Calculated properties

1. tetragonal MgZnO2 (P-4m2), (001)-plane biaxial strain: +0.5%: rigid-ion Morse (force field) lowest optical phonon at the zone centre (negative if imaginary) 201.6 cm⁻¹
2. Bh-ordered CoPt, under 8 GPa: SevenNet-0 (machine-learned potential) volume 13.3 Å³/atom; vs experiment: CoPt (P4/mmm) at ambient pressure: volume 13.34 Å³/atom (diffraction)
3. rhombohedral BeAu4O6 (R-3m): optB88-vdW (remark: doubtful: the gap is so narrow that the bands may be inverted) mean electron effective mass 0.95 m_e
4. hexagonal copper monoxide (P6_3mc): DFT-LDA density of states within about 0.2 eV of the Fermi level 1.042 states/eV per atom, mean Fermi velocity 2.427 10⁵ m/s, shear modulus (Hill average) 21.94 GPa, Young's modulus (Hill average) 63.01 GPa, elastic constant C11 170.0 GPa, elastic constant C12 138.6 GPa; vs experiment: CuO (C2/c): shear modulus 47 GPa (polycrystal, measured elastic data extrapolated to full density), Young's modulus 125 GPa (polycrystal, measured elastic data extrapolated to full density)
5. tetragonal Ti2WAl9 (P4/mmm), ε_[001] = -2.4%, uniaxial: r2SCAN meta-GGA density of states within about 0.4 eV of the Fermi level 0.563 states/eV per atom
6. monoclinic La4O4SSe (P2/m), (001)-plane biaxial strain: +3.6%: HSE06 hybrid DFT theoretical smallest direct gap 3.675 eV
7. B4N2PAs (Imm2): DFT-LDA formation energy 0.25 eV/atom
8. trigonal MgCdZn8O10 (P3m1): DFT (PBEsol) (remark: doubtful: the gap is so narrow that the bands may be inverted) mean electron effective mass 0.15 m_e
9. niggliite (PtSn), ε_[11-20] = -3%, uniaxial: DFT (PBEsol) (remark: without LO-TO splitting) highest zone-center phonon frequency 190 cm-1
10. trigonal CdZn2SSe2 (P3m1): DFT (PBEsol) (remark: doubtful) static dielectric constant 10.3
11. LaAg (Pm-3m): r²SCAN+rVV10 formation energy -0.26 eV/atom
12. cubic lead titanium oxide (Pm-3m), under 12 GPa: DFT (PBE) volume 11.8 Å³/atom; vs experiment: PbTiO3 (P4mm) at ambient pressure: volume 12.67 Å³/atom (158 K, diffraction)
13. hexagonal NaSb (P6_3/mmc), initialized in the wurtzite phase: PET-OMat-S (machine-learned potential) energy relative to the P21/c structure 630.1 meV/atom
14. RhPd (P4/mmm), on the lattice of CoPd: DFT (PBEsol) density of states within about 0.2 eV of the Fermi level 1.526 states/eV per atom, mean Fermi velocity 3.967 10⁵ m/s
15. trigonal Mn2AsBr (P3m1), under 4 GPa: HSE06 hybrid DFT theoretical band gap 0.00 eV
16. hexagonal stannic sulfide (P6_3/mmc): PBE+D3(BJ) volume 22.1 Å³/atom
17. willemite-II trisilicon tetranitride, ε_[001] = -1.5%, uniaxial: GFN1-xTB (tight binding) mean electron effective mass 0.74 m_e; vs experiment: Si3N4 (amorphous): electron mass 0.5 m_e (film, approximate value)
18. rhombohedral Li2NbBiO6 (R3), ε_[1-100] = -1.6%, uniaxial: SevenNet-0 (machine-learned potential) volume 12.3 Å³/atom
19. Mg3ZnO4 (R-3m), -1.5% biaxial strain in the (10-10) plane: PET-OMat-S+D3(BJ) (machine-learned potential) volume 9.3 Å³/atom
20. cubic cobaltic fluoride (Pm-3m): DFT (PBE) density 3.428 g/cm³, mean distance to the nearest neighbour 1.915 Å, lattice constant a 3.829 Å, shortest distance from Co to another atom 1.915 Å; vs experiment: CoF3 (hexagonal, R-3c): density 3.88 g/cm³
21. CsCl-type RhMg (Pm-3m): DFT (PBE) mean Fermi velocity 6.058 10⁵ m/s
22. monoclinic Sc4In3YN8 (Pm), (001)-plane biaxial strain: +0.8%: DFT (PBEsol) mean electron effective mass 0.41 m_e
23. rhombohedral AgLi3Se2 (R-3m): DFT (PBE) (remark: without LO-TO splitting) highest zone-center phonon frequency 435 cm-1
24. tetragonal MgSnO2 (P4mm): SevenNet-l3i5+D3(BJ) (machine-learned potential) formation energy -1.80 eV/atom
25. orthorhombic KYTi2O6 (Amm2), fixed KLaTi2O6 cell: DFT (PBE) mean distance to the nearest neighbour 2.018 Å, mean distance from the Y site to its 12 nearest neighbours 2.710 Å
26. tetragonal Sn3C2Ge (I-4m2): DFT-LDA volume 18.7 Å³/atom
27. monoclinic Ba3Al2HfO8 (Cm): DFT (PBEsol) density 6.951 g/cm³, mean distance to the nearest neighbour 2.045 Å, lattice constant a 13.82 Å, lattice constant b 3.739 Å, lattice constant c 7.443 Å, β of the conventional cell 106.3 °
28. WIrCoAl (P4mm): SevenNet-0 (machine-learned potential) (remark: doubtful: it relaxed to a cell whose proportions differ from the given one's by over 8%) elastic constant C11 265.3 GPa, elastic constant C12 316.1 GPa, elastic constant C13 284.1 GPa, elastic constant C33 310.6 GPa, elastic constant C44 -12.64 GPa
29. Sc2Ge2S5 (P-3m1): revPBE hole mass (harmonic mean over directions) 0.506 m_e
30. BiSbSe3, atomically thin sheet: MACE-MPA-0 (machine-learned potential) mean in-plane Young's modulus of the sheet 45.05 N/m
31. rock-salt SrS (Fm-3m): DFT (PBE) theoretical smallest direct gap 2.960 eV; vs experiment: smallest direct gap 4.83 eV (NaCl type, single crystal, 2 K, direct gap at X point)
32. Fe2PtPdNi8 (P2/m), +3% biaxial strain in the (001) plane, other dimensions held: DFT (PBE) density of states within about 0.4 eV of the Fermi level 1.150 states/eV per atom, spin polarisation near the Fermi level -61.54 %, largest spin moment on one atom 3.021 μB, energy relative to the unstrained cell 26.12 meV/atom, mean in-plane stress, positive in tension 11.13 GPa